LDA predicts that AlGaSi2O6 (P31m, No. 157) (remark: doubtful: it includes the strain energy of another functional's geometry) has a heat of formation of -2.87 eV/atom.

LDA predicts that GaAlBAs3 (Imm2, No. 44) has an electron effective mass of 0.35 m_e.

PET-OMat-S (machine-learned potential) gives Y2RuFeZn (Imm2, No. 44) a lowest q = 0 optical phonon frequency ν_opt (minus sign if imaginary) of 108.6 cm^-1.

PBEsol gives theta-aluminium oxide (C2/m, No. 12) (at 1.5 gigapascals) (remark: without LO-TO splitting) a highest Γ-point phonon frequency of 826 cm^-1. Measurements on Al2O3 (corundum, R-3c) at ambient pressure find a highest zone-centre phonon of 751 cm⁻¹ (ceramic, Raman backscattering).

OFR2 predicts that LaCo3Al2 (P6/mmm, No. 191) has a DOS near EF (about ±0.4 eV) of 0.938 states/eV per atom, a spin polarization near the Fermi level of -38.65 % and a largest atomic spin magnetic moment of 0.449 μ_B.

r²SCAN predicts that Ti2AgB2 (Cmmm) has a volume of 11.9 Å³/atom.

PBEsol gives YRuPO (P4/nmm, No. 129) an elastic modulus C33 of 135.5 GPa, an elastic modulus C44 of 32.61 GPa, a Poisson's ratio νH in the Hill approximation of 0.312, an isotropic aggregate VP of 5.474 km/s, a transverse elastic wave velocity in the polycrystal of 2.863 km/s and a θD^el of 385.2 K.

PET-OMAD-S (machine-learned potential) gives zinc-blende MgSe (F-43m) (at 1 GPa) a volume of 25.6 Å³/atom.

r²SCAN predicts that Na2AgCl3 (Immm, No. 71) has a lowest q = 0 optical phonon frequency ν_opt (minus sign if imaginary) of 62.06 cm^-1, a ⟨ε∞⟩ of 2.987 and a long-wavelength index of refraction (isotropic average) of 1.728.

HSE06+D3 predicts that HfZrS3Se (Pm, No. 6) (+2% strain applied along the [001] axis) has a calculated band gap of 1.61 eV.

PBEsol predicts that Hf2Mo3Pt (R-3m, No. 166) has a lowest q = 0 optical phonon frequency ν_opt (minus sign if imaginary) of 81.51 cm^-1.

LDA predicts that WTaAl6 (C2/m) has a DOS near EF (about ±0.2 eV) of 0.412 states/eV per atom.